Simulation summary

DFT (PBEsol) predicts that AuNi3In2 in P-6m2, hexagonal has a cell volume per atom of 16 Å³/atom. SevenNet-0 (machine-learned potential) predicts that SnGeSi6 in P-42m, tetragonal (6 GPa) has a cell volume per atom of 21 Å³/atom. GFN1-xTB (tight binding) gives HfTi3O8 in Cmmm, orthorhombic (under biaxial strain of +3% in the (010) plane) a cell volume per atom of 10 Å³/atom. PBE+D3(BJ) predicts that NaGaSSe in P3m1, trigonal has a cell volume per atom of 25 Å³/atom. DFT (PBE) gives manganese ditelluride in Pa-3, cubic (under biaxial strain of +1.5% in the (110) plane) a cell volume per atom of 25 Å³/atom. Experiment gives unstrained MnTe2 (Pa-3) a volume of 27.89 Å³/atom (diffraction). DFT (PBEsol) gives Sc5AlN6 in Cm, monoclinic a cell volume per atom of 13 Å³/atom. rev-vdW-DF2 predicts that CoSBr in Pmmn, orthorhombic has a cell volume per atom of 19 Å³/atom. PET-OMat-S (machine-learned potential) gives K2PbZnAs2 in P-6m2, hexagonal a cell volume per atom of 33 Å³/atom. GFN1-xTB (tight binding) gives InGa3N3Sb in Pmm2, orthorhombic a cell volume per atom of 16 Å³/atom. DFT (PBEsol) gives La3YO6 in Pm, monoclinic (under biaxial strain of -1.5% in the (001) plane) a cell volume per atom of 15 Å³/atom. DFT (PBEsol) predicts that barium manganite in P63mc, hexagonal (under biaxial strain of +0.75% in the (0001) plane) has a cell volume per atom of 14 Å³/atom. In experiments on unstrained BaMnO3 (P63/mmc), the volume is 13.54 Å³/atom (diffraction). DFT-LDA gives InScO3 in R3c, rhombohedral a cell volume per atom of 12 Å³/atom. rev-vdW-DF2 gives MoSeTe in P-3m1, trigonal (under biaxial strain of +1% in the (0001) plane) a cell volume per atom of 23 Å³/atom. EAM (force field) predicts that Fe6PdNi in P4/mmm, tetragonal (under biaxial strain of -1.5% in the (001) plane) (remark: doubtful: it relaxed to a cell whose proportions differ from the given one's by over 8%) has a cell volume per atom of 12 Å³/atom. rigid-ion Morse (force field) predicts that octalithium stannate in R-3, rhombohedral (9 GPa) has a cell volume per atom of 8 Å³/atom. In the lab, Li8SnO6 (R-3) at ambient pressure shows a volume of 8.77 Å³/atom (diffraction). DFT-LDA gives BiAlO3 in R3m, rhombohedral a cell volume per atom of 11 Å³/atom. PET-OMAD-S (machine-learned potential) predicts that chalcopyrite CuTlSe2 has a cell volume per atom of 25 Å³/atom. In experiments on it, the volume is 24.81 Å³/atom (diffraction). DFT (PBE) gives TaSbO5 in Pm (remark: doubtful) a cell volume per atom of 15 Å³/atom. CHGNet 0.3.0 (machine-learned potential) predicts that GeSi5 in Imm2, orthorhombic (+2% axial strain in the [001] direction) has a cell volume per atom of 21 Å³/atom. MACE-MPA-0 (machine-learned potential) gives Rb2ScTa2O8 in P4/mmm a cell volume per atom of 17 Å³/atom. DFT-LDA gives K3NaCr2O8 in P-3m1 (-2% uniaxial strain along [0001]) a cell volume per atom of 14 Å³/atom. In experiments on unstrained K3NaCr2O8 (P-3m1), the volume is 15.97 Å³/atom (diffraction). DFT (PBE) gives SiGeO4 in Pnc2, orthorhombic a cell volume per atom of 9 Å³/atom. DFT (PBEsol) gives tungsten in Im-3m, cubic a cell volume per atom of 16 Å³/atom. As measured, it has a volume of 15.85 Å³/atom (diffraction). rev-vdW-DF2 gives CdPbO2 in P4/nmm, tetragonal a cell volume per atom of 17 Å³/atom.